1. HgC2N2S2 (P-1), on the lattice of MnC2N2S2: r2SCAN+rVV10 highest zone-centre vibration of the computed cell 2182 cm⁻¹
2. Ca1 La2 Ru1 (R-3m, no. 166): r2SCAN meta-GGA density 4.819 g/cm³, mean distance to the nearest neighbour 3.142 Å, lattice constant a 4.109 Å, lattice constant c 29.61 Å, mean distance from the Ru site to its 6 nearest neighbours 2.820 Å
3. C3 V1 Zr2 (Immm, no. 71): PET-MAD-S 1.6 (machine-learned potential) volume 11.7 Å³/atom
4. NaSr2O6I (R-3): r2SCAN+D4 (remark: doubtful) hole mass (harmonic mean over directions) 2.559 m_e
5. In1 N5 Sc4 (Immm, no. 71): GGA-PBEsol (remark: without LO-TO splitting) highest zone-center phonon 620 cm-1
6. F2 O6 P2 Te1 (P-3, no. 147): HSE06+D3 lattice constant a 5.213 Å, lattice constant c 6.811 Å, density 3.352 g/cm³, mean distance to the nearest neighbour 1.574 Å, shortest distance from Te to its first shell of neighbours 2.135 Å, longest distance from Te to its first shell of neighbours 2.135 Å
7. Cu1 In1 S1 Se1 (I212121, no. 24): B3PW91 calculated smallest direct gap 1.300 eV [measured: Cu1 In1 S1 Se1 (I-42d): band gap 1.25 eV (powder, diffuse reflectance)]
8. Se1 Zn1, 2 GPa: r2SCAN+D3(BJ) (remark: without LO-TO splitting) highest zone-center phonon 220 cm-1 [measured: Se1 Zn1 (zinc blende, F-43m) at ambient pressure: highest zone-centre phonon 205 cm⁻¹ (powder, 300 K, Raman scattering)]
9. Li1 O6 Sc2 Ta1 (R3, no. 146): GGA-PBEsol lowest optical phonon at the zone centre (negative if imaginary) 158.8 cm⁻¹, mean electronic relative permittivity 4.518, long-wavelength refractive index (mean over directions) 2.125, birefringence (extraordinary less ordinary index) -0.067
10. TaMoPt2Al4 (Pmmm): GGA-PBEsol elastic Debye temperature 331.2 K
11. Ag2 S1 (Cmcm, no. 63): HSE06 hybrid DFT (remark: doubtful: it relaxed to a cell whose proportions differ from the given one's by over 8%) volume 22.5 Å³/atom [measured: Ag2 S1 (P21/c): volume 18.95 Å³/atom (diffraction)]
12. B1 Cu1 Rh2 Sc1 (P4/mmm, no. 123): PET-MAD-S 1.6 (machine-learned potential) highest zone-centre vibration of the computed cell 700.9 cm⁻¹
13. KAgF2 (R-3m): r2SCAN meta-GGA lowest optical phonon at the zone centre (negative if imaginary) 85.71 cm⁻¹
14. Ac1 Ag2 B1 S4 (I222, no. 23), uniaxial [100] strain of -3.6%, laterally clamped: GGA-PBEsol energy relative to the unstrained cell 10.13 meV/atom, uniaxial stress, positive in tension -4.860 GPa
15. Li1 Pt1 Sc1 Si1 (F-43m, no. 216), +2% (001) biaxial strain: SevenNet-l3i5 (machine-learned potential) volume 15.2 Å³/atom
16. La3 Ru1 Zn2 (P4/mmm, no. 123), -2.4% (001) biaxial strain: r2SCAN meta-GGA lattice constant a 3.547 Å, lattice constant c 11.80 Å, density 7.254 g/cm³, mean distance to the nearest neighbour 3.123 Å, shortest distance from Ru to its first shell of neighbours 3.064 Å, longest distance from Ru to its first shell of neighbours 3.064 Å
17. Hf2TaNbGe2 (Immm): PET-OMAD-S (machine-learned potential) bulk modulus 147 GPa
18. AgCd2GaS4 (I-42m): r2SCAN+D3(BJ)-ATM hole mass (harmonic mean over directions) 0.549 m_e
19. CaZn4O5 (C2/m): DD-RSH-CAM calculated smallest direct gap 4.557 eV
20. Be1 Mg3 N6 P2 (P1, no. 1): r2SCAN meta-GGA density 3.158 g/cm³, mean distance to the nearest neighbour 1.737 Å, lattice constant a 4.707 Å, lattice constant b 5.398 Å, lattice constant c 5.429 Å, mean distance from Mg to its 4 nearest neighbours 2.080 Å
21. Ag5 F8 Sc1 (C2/m, no. 12): GGA-PBEsol (remark: doubtful) hole mass (harmonic mean over directions) 2.855 m_e
22. phase III KNO3: HSE06@PBE calculated band gap 5.16 eV
23. Fe1 S6 Sc5 (P-31m, no. 162): r2SCAN meta-GGA (remark: not the ground state) magnetic moment 0.18 μB/atom
24. Ba1 Ir2 Ti2 (I4/mmm, no. 139): r2SCAN meta-GGA formation energy -0.62 eV/atom
25. In1 O1 Sc3 (Pm-3m, no. 221): r2SCAN meta-GGA (remark: without LO-TO splitting) highest zone-center phonon 451 cm-1
26. Ge2 La1 Ru2 Si4 Y1 (Amm2, no. 38): GGA-PBEsol volume 17.8 Å³/atom
27. Ba3V2O8 (R-3m), at 4 GPa: DFT-LDA volume 14.4 Å³/atom [measured: Ba3V2O8 (R-3m) at ambient pressure: volume 15.79 Å³/atom (diffraction)]
28. In4 P4 S1 Zn1 (R3m, no. 160): DD-PBE0 calculated smallest direct gap 1.186 eV
29. Al5PSb4 (R3m): rMS-RPBEl electron effective mass 0.19 m_e
30. ScAlBi2O6 (Cm): MACE-MPA-0 (machine-learned potential) highest zone-centre vibration of the computed cell 567.3 cm⁻¹
31. Ca1 Cd1 N4 Si2 (I-4, no. 82), keeping the CaZnSi2N4 lattice: r2SCAN meta-GGA static dielectric constant 10.5
32. Ba2 Ir1 N1 Zn1 (P4/mmm, no. 123), uniaxial strain ε = -2% along [110]: r2SCAN meta-GGA lowest optical phonon at the zone centre (negative if imaginary) 23.35 cm⁻¹